Simulation summary

1. AuGa2 (Fm-3m): PW91 atomic volume 20.4 Å^3/atom [experimental value: volume 18.57 Å³/atom (diffraction)]
2. HgS (P63mc, #186): DFT-PBEsol atomic volume 25.5 Å^3/atom [experimental value: HgS (F-43m): volume 25.05 Å³/atom (diffraction)]
3. MgZn2O3 (P3m1, #156), +1% uniaxial deformation along [0001]: PBE+D3 (remark: doubtful: the cell isn't fully relaxed) atomic volume 12.4 Å^3/atom
4. NaCl-type SrS: DFT-PBEsol atomic volume 26.6 Å^3/atom [experimental value: volume 27.27 Å³/atom (diffraction)]
5. K2S (Fm-3m): PET-OMat-S (machine-learned potential) atomic volume 34.7 Å^3/atom [experimental value: volume 33.65 Å³/atom (diffraction)]
6. cubic antiperovskite K3AuO: PBE+D3(BJ) atomic volume 28.3 Å^3/atom [experimental value: volume 28.78 Å³/atom (diffraction)]
7. HfNbTiN3 (I4mm, #107): DFT-r2SCAN atomic volume 10.8 Å^3/atom
8. berndtite (SnS2) (P-3m1, #164), under 0.5 GPa pressure: r2SCAN+D3(BJ) atomic volume 22.5 Å^3/atom
9. B2AlN3 (P3m1, #156): PET-OMAD-S (machine-learned potential) atomic volume 7.4 Å^3/atom
10. LaZn5 (P6/mmm, #191): optB88-vdW atomic volume 17.7 Å^3/atom [experimental value: volume 18.36 Å³/atom (296 K, diffraction)]
11. cubic CdTe, (001)-plane biaxial strain: +1%: Stillinger-Weber (force field) atomic volume 34.8 Å^3/atom [experimental value: unstrained CdTe (F-43m): volume 34.01 Å³/atom (diffraction)]
12. SiGe (P-6m2, #187): rSCAN atomic volume 21.4 Å^3/atom
13. beta1-Cu3Al, under 10 GPa pressure: PET-MAD-S 1.6 (machine-learned potential) atomic volume 11.3 Å^3/atom
14. WCu2Pt (P4/mmm): PET-OMat-S (machine-learned potential) atomic volume 14.1 Å^3/atom
15. LaYO3 (R-3c, #167): DFT-r2SCAN atomic volume 15.4 Å^3/atom
16. half-Heusler ScAuSn (F-43m, #216): DFT-r2SCAN atomic volume 22.6 Å^3/atom [experimental value: volume 22.04 Å³/atom (diffraction)]